How well do first-principles methods describe Sr2FeMoO6 (I4/mmm)?

Net moment: calculated: BEEF-vdW 0.4 μB/atom; DFT (PBEsol) 0.4 μB/atom; r2SCAN meta-GGA 0.4 μB/atom | expt.: 0.3 μB (saturation moment per atom, double perovskite, polycrystal, reduced by Fe/Mo antisite disorder); 0.38 μB/atom (give or take 0.1, with Fe on 4.7% of the Mo sites, at 5 K, by SQUID magnetometry, on a polycrystal)
Lattice constant c: calculated: r2SCAN meta-GGA 7.89 Å | expt.: 7.908 Å (298 K); 7.9 Å (double perovskite)
Volume: calculated: MACE-MPA-0 (machine-learned potential) 12.95 Å³/atom; r²SCAN+U 12.35 Å³/atom; DFT (PBEsol) 12.19 Å³/atom; r2SCAN meta-GGA 12.33 Å³/atom | expt.: 12.28 Å³/atom (diffraction)
Band gap: calculated: HSE06 hybrid DFT 0.00 eV; r2SCAN meta-GGA 0.00 eV; r²SCAN+U 0.00 eV; DFT (PBEsol) 0.00 eV; PBEsol+DMFT 0.00 eV; BEEF-vdW 0.00 eV | expt.: 0 eV (a metal, no gap)
Lattice constant a: calculated: r2SCAN meta-GGA 5.59 Å | expt.: 5.58 Å (double perovskite, X-ray diffraction); 5.57 Å (double perovskite); 5.577 Å (double perovskite, single crystal, 298 K, X-ray diffraction); 5.573 Å (298 K)